Computed values

With DFT (LDA), we obtain for As(Se) (site 3 of 7) in ordered MoS₀.₂₅Se₁.₇₅ in P3m1 (1 out of 21) (remark: doubtful: it includes the strain energy of another functional's geometry) a substitution energy of 1.4 eV.
When the (110) surface of ZnS (F-43m) is measured, the ionisation energy is 7.5 eV ((110) face, photoemission). With HSE06@PBE, we obtain for zinc-blende ZnS (110) in F4̄3m (5.7 Å slab) an ionization energy of 6.8 eV.
With PET-MAD-S 1.6 (machine-learned potential), we obtain for TiNbCN (110) in P4/mmm (4.3 Å slab) a surface energy of 1.6 J/m².
With MACE-MPA-0 (machine-learned potential), we obtain for PtPb₄ (001) in Ccce (13.3 Å slab) a surface energy of 0.5 J/m².
Calculations on zinc-blende Si₀.₅Ge₀.₅ (110) (d_slab = 9.9 Å, hydrogen termination) with WC yield a calculated smallest direct gap of 1.104 eV.
With DFT (PBEsol), we obtain for WTeMoO₉ in P3m1 a density of 5.600 g/cm³, a mean distance to the nearest neighbour of 1.892 Å, a lattice constant a of 5.363 Å, a lattice constant c of 6.564 Å, a mean distance from W to its 6 nearest neighbours of 1.899 Å and a mean distance from Te to its 6 nearest neighbours of 1.900 Å.
With hybrid DFT (HSE06), we obtain for ordered AlP₀.₅Sb₀.₅ (112̄0) in R3m (6.2 Å slab) a calculated smallest direct gap of 0.534 eV.
With DFT (PBE), we obtain for N(C) in Si₄GeC₃ in P4̄3m (x_N = 8.33%) a density of states within about 0.4 eV of the Fermi level of 0.066 states/eV per atom.